[PBEsol] GaBAsSb (R3m), +0.8% biaxial strain in the (0001) plane: cell length a = 3.867 Å, c lattice constant = 19.00 Å, crystallographic density D_x = 5.610 g/cc, mean nearest-neighbour distance = 2.228 Å, minimum first-shell coordination distance d_min of Sb = 2.347 Å, maximum first-shell bond length around antimony = 2.632 Å
[PBEsol] antiperovskite La3AlN (Pm-3m), on the lattice of La3InN: mean nearest-neighbour distance = 2.742 Å, average distance from the Al site to its 12 nearest neighbors = 3.581 Å
[LDA] orthorhombic LiC (Immm), ε_biax = +1.6% in the (001) plane: atomic volume = 11.2 Å³/atom; vs measured: unstrained LiC (Immm): volume = 11.99 Å³/atom (diffraction)
[PBEsol] A7 antimony, ε_biax = +1% in the (10-10) plane: product of resistivity and electron mean free path, averaged over directions = 67.93 10⁻¹⁶ Ω m², energy difference ΔE with respect to the unstrained lattice = 1.260 meV/atom, ⟨σ_∥⟩ (tension positive) = 0.687 GPa